With r2SCAN, we obtain for MnNi3Ga [I4mm] an average volume per atom of 11.6 Å3/atom.
Measurements on SnTiFe2 (Fm-3m) find a volume of 14.01 Å³/atom (diffraction). With r2SCAN, we obtain for Heusler SnTiFe2 an average volume per atom of 14.4 Å3/atom.
Calculations on CrFeO3 [R-3, rhombohedral] with r²SCAN+U yield an average volume per atom of 9.9 Å3/atom.
With r2SCAN, we obtain for Fe2Co5Cs3Se10 [I-4m2, tetragonal] an average volume per atom of 25.8 Å3/atom.
Experiment gives Li2Te (Fm-3m) a volume of 22.93 Å³/atom (diffraction). With r2SCAN, we obtain for antifluorite Li2Te an average volume per atom of 23.0 Å3/atom.
In the lab, Ba4Sb2O (I4/mmm) shows a volume of 33.55 Å³/atom (diffraction). Calculations on anti-Ruddlesden-Popper Ba4Sb2O [I4/mmm, tetragonal] with r²SCAN+rVV10 yield an average volume per atom of 35.9 Å3/atom.
Experimentally, AlLaO3 (Pm-3m) has a volume of 11.08 Å³/atom (diffraction). Calculations on cubic AlLaO3 [Pm-3m, cubic] with r2SCAN yield an average volume per atom of 10.9 Å3/atom.
Calculations on FeMnSrAs2 [P-3m1, trigonal] with r2SCAN yield an average volume per atom of 22.1 Å3/atom.
With r2SCAN, we obtain for ordered YMnGe0.5Si0.5 [P4mm, tetragonal] an average volume per atom of 19.7 Å3/atom.
Calculations on Pr2CBr [P63/mmc, hexagonal] with r2SCAN yield an average volume per atom of 24.0 Å3/atom.
Experimentally, MnO (Fm-3m) has a volume of 10.98 Å³/atom (diffraction). With PBE+U, we obtain for B1 MnO an average volume per atom of 11.5 Å3/atom.
With r2SCAN, we obtain for TcSr2O4 [I4/mmm, tetragonal] an average volume per atom of 13.9 Å3/atom.
When IrLu (Pm-3m) is measured, the volume is 18.46 Å³/atom (diffraction). Calculations on B2 IrLu with r2SCAN yield an average volume per atom of 18.6 Å3/atom.
Calculations on TlRu2Mn4Te2 [P4/mmm, tetragonal] with r2SCAN yield an average volume per atom of 20.4 Å3/atom.